Computed values

## LiHgBr3 (C2/m), -0.5% biaxial strain in the (001) plane
r2SCAN+D3(BJ) results
volume per atom: 28.7 A^3/atom

## vanadium (V) (No. 70)
DFT (r2SCAN) results
volume per atom: 13.4 A^3/atom
experimental value: V (Im-3m): volume 13.88 Å³/atom (diffraction)

## Ti3IrRh2 (No. 123)
HISS results
volume per atom: 14.6 A^3/atom

## SrAl2Bi2 (No. 194)
DFT-PBEsol results
volume per atom: 31.6 A^3/atom

## ordered InSe0.5S0.5 (No. 10)
PET-OMAD-S (machine-learned potential) results
remark: doubtful: it relaxed to a cell whose proportions differ from the given one's by over 8%
volume per atom: 24.3 A^3/atom

## ordered Ba0.5Ca0.5ZnSi (No. 164)
hybrid DFT (HSE06) results
volume per atom: 24.0 A^3/atom

## BeO (P42/mnm), +2% uniaxial strain along [110]
PET-MAD-S 1.6 (machine-learned potential) results
volume per atom: 7.2 A^3/atom
experimental value: unstrained BeO (P42/mnm): volume 6.97 Å³/atom (diffraction)

## Sc3Pd2Al3Si (No. 189)
DFT (r2SCAN) results
volume per atom: 17.5 A^3/atom

## ordered Ga0.75Al0.25As0.25Sb0.75 (No. 8)
DFT-PBEsol results
volume per atom: 27.1 A^3/atom

## Ir2Ag3 (R-3m)
HSE12s results
volume per atom: 15.7 A^3/atom

## NbNi2Cu (No. 123)
HISS results
volume per atom: 12.6 A^3/atom

## Sr3Mg2Cu2As4 (No. 164)
DFT-PBEsol results
volume per atom: 22.9 A^3/atom

## CsClF2 (No. 166)
PET-MAD-S 1.6 (machine-learned potential) results
volume per atom: 29.5 A^3/atom

## InGa6P7 (Imm2)
r2SCAN+D3(BJ)-ATM results
volume per atom: 20.8 A^3/atom

## TiRu5Al4 (No. 123)
revTPSS results
volume per atom: 13.5 A^3/atom

## BaZnCdO3 (No. 44)
MACE-MPA-0 (machine-learned potential) results
volume per atom: 15.5 A^3/atom